disodium trititanate (space group No. 11) / GGA-PBEsol (remark: the highest polar mode's) / zone-center TO phonon frequency 891 cm⁻¹
rutile CrO2 (space group P42/mnm) / r2SCAN+D3 / total magnetic moment per atom 0.67 μ_B/atom [experiment: net moment = 0.667 μB/atom (roughly, at 10 K, by magnetometry, on a powder)]